DFT results

When undoped Li3TaO4 (alloy, Fm-3m) is measured, the band gap is 4.65 eV. Pt(Li) (site 3 of 3) in Li3TaO4 (lithium orthotantalate) (space group P2/c, monoclinic) (1/12 substitution) was studied in DD-RSH-CAM (remark: doubtful), where its calculated max. energy gap near EF equals 4.055 eV.
Within vdW-DF3-opt2, the (001) surface of Sc3Se (space group Cmcm) (4.2 Å film) (remark: doubtful: it includes the strain energy of another functional's geometry) is found to have a γ_surf of 1.62 J/m².
Within PBEsol, Sb(In) (6-fold site) in In3 Pt2 (space group P-3m1, trigonal) (1/18 substitution) is found to have a DOS within ~0.4 eV of EF of 0.280 states/eV per atom.
Experiment gives HfTe5 (Cmcm) a = 3.971, b = 14.499, c = 13.729 Å (295 K, powder diffraction, on the paper's own axes). Within r2SCAN+rVV10, HfTe5 (hafnium pentatelluride) (space group Cmcm, orthorhombic) is found to have a cell length a of 4.001 angstrom, a lattice constant b of 14.73 angstrom and a c of 13.66 angstrom.
Within r2SCAN, Ga4 La1 Ni1 Ru2 (space group R-3m, rhombohedral) is found to have a DOS within ~0.2 eV of EF of 0.547 states/eV per atom.
Within LDA, Te substituting for As in Al4PAs2Sb (space group Amm2) (1 in 12) (remark: doubtful) is found to have a substitution energy of 0.81 eV.
Within PET-OMat-S (machine-learned potential), an Al6 Cu5 Rh1(010) slab (space group Cmmm, orthorhombic) (6.3 Å slab) is found to have a γ_surf of 1.03 J/m².
AuAg4Sn (space group Amm2) was studied in MACE-MPA-0 (machine-learned potential), where its heat of formation equals -0.01 eV/atom.
Be2Zn5Hg3Te10 (space group Pm) was studied in r2SCAN, where its harmonic average of the effective mass of holes over crystal directions equals 0.213 m₀, its 50th-percentile optical transition energy equals 4.438 eV and its ΔE_mix vs. R3m BeZn4Te5 and R3m BeHg4Te5 equals 6.548 meV atom⁻¹.
Within PBEsol+DMFT, V(Fe)^0 (site 1 of 2) in Bi1 Fe2 Na1 O6 (space group R3, rhombohedral) (40-atom host supercell) is found to have a largest paramagnetic-state d-shell local moment at long times of 4.064 μ_B and a highest instantaneous on-site magnetic moment of the d electrons of 4.183 μ_B.
Within r2SCAN, Hf2 N4 Zr3 (space group P-3m1, trigonal) is found to have a heat of formation of -1.74 eV/atom.
Cd1 Pb1 Se4 Zn2 (space group I-4, tetragonal) was studied in PBEsol, where its elastic stiffness constant C13 equals 45.21 GPa, its elastic stiffness constant C33 equals 54.63 GPa, its elastic stiffness constant C44 equals 7.55 GPa, its Voigt-Reuss-Hill Poisson ratio ν_VRH equals 0.427, its longitudinal wave velocity of the polycrystalline aggregate equals 3.244 km/s and its transverse acoustic velocity vT in polycrystalline form equals 1.161 km/s.
Within SevenNet-0 (machine-learned potential), Mn substituting for Al in TiCu2Al (space group Fm-3m) (1 in 8) is found to have a substitution energy of 0.79 eV.
Nb(Ta)^0 in ordered Ta0.125Nb0.875 (space group I4/mmm, tetragonal) (32-atom cell, Ta-rich growth conditions) was studied in MS0 (remark: doubtful: it includes the strain energy of another functional's geometry), where its formation energy equals 0.00 eV.
Within r2SCAN-L, V(Zn)^0 in Ag5 Mg1 Zn2 (space group I4/mcm, tetragonal) (32 atoms per supercell, pure elements as reference) (remark: doubtful: it includes the strain energy of another functional's geometry) is found to have a formation energy of 0.21 eV.
Within BEEF-vdW, W(Mo) (site 3 of 4) in Mo4 Se10 Ta1 (space group P1, triclinic) (1/8 substitution) is found to have a DOS within ~0.4 eV of EF of 0.375 states/eV per atom.
Zn(Co) in Ag1 Ba2 Co1 N1 (space group P4/mmm, tetragonal) (1/6 substitution) was studied in vdW-DF2, where its DOS within ~0.4 eV of EF equals 0.539 states/eV per atom.
Within r2SCAN+rVV10, Pb2 Se3 Sn2 Te1 (space group Amm2, orthorhombic) is found to have a harmonic average of the effective mass of holes over crystal directions of 0.111 m₀.
The (10-10) surface of LaIrSn (space group P-62m) (19.3 Å film) was studied in MACE-MPA-0 (machine-learned potential), where its γ_surf equals 1.02 J/m².
Within PBEsol, a Ba1 Ge6 Ir4(001) slab (space group I-42m, tetragonal) (13.4 Å slab) is found to have an E_vac − EF of 4.07 eV.
Hg(Cd) in Cd1 Mg1 P4 Si2 (space group I-4, tetragonal) (1/4 substitution) was studied in r2SCAN, where its calculated max. energy gap near EF equals 1.758 eV and its calculated E_LUMO − E_HOMO equals 1.758 eV.
Within BEEF-vdW, an Al6 Au3 Co1(11-20) slab (space group P3m1, trigonal) (6.3 Å slab) is found to have an E_vac − EF of 4.79 eV.
V(Si)^0 (site 4 of 5) in Mo5 Nb5 Si6 (space group P1, triclinic) (32 atoms per supercell, pure elements as reference) was studied in r2SCAN, where its formation energy equals 3.69 eV.
a N1 O1 Sc2(010) slab (space group C2/c, monoclinic) (12.5 Å slab) was studied in HSE06, where its calculated VBM–CBM gap equals 0.00 eV.
Within PBEsol, Fe3 Ni2 Pt1 (space group P4/mmm, tetragonal) is found to have a mean atomic volume of 11.8 Å³/atom.
Ni5 Sc4 Zn1 (space group P4/mmm, tetragonal) was studied in HSE06, where its DOS within ~0.2 eV of EF equals 0.430 states/eV per atom.
Cl(S) (site 2 of 2) in In2 S2 Se2 Zn1 (space group P1, triclinic) (1/10 substitution) was studied in r2SCAN+D3(BJ)-ATM (remark: doubtful: it includes the strain energy of another functional's geometry), where its substitution energy equals 0.92 eV.
Within r2SCAN+rVV10, Hg substituting for Al in La2ScAlO6 (space group P21/c) (1 in 4) is found to have a total magnetization of the cell of 1 μ_B and a highest spin moment of any atom of 0.272 μ_B.
a Co1 Ni1 Pd2(11-20) slab (space group R3m, rhombohedral) (5.3 Å slab) was studied in PET-OMat-S (machine-learned potential), where its γ_surf equals 1.73 J/m².
Within PET-OMat-S (machine-learned potential), Nb1 Pt3 Rh1 (space group Cmcm, orthorhombic) is found to have a mean atomic volume of 15.6 Å³/atom.
A 2D slab of Hf1 S6 Sn2 (space group C2/m, monoclinic) (layer number N = 1) was studied in HSE06@PBE, where its calculated VBM–CBM gap equals 1.94 eV.
Within PBEsol, Au(Sn) in scrutinyite-type tin dioxide (1/8 substitution) is found to have a total magnetization of the cell of 0.981 μ_B and a highest spin moment of any atom of 0.358 μ_B.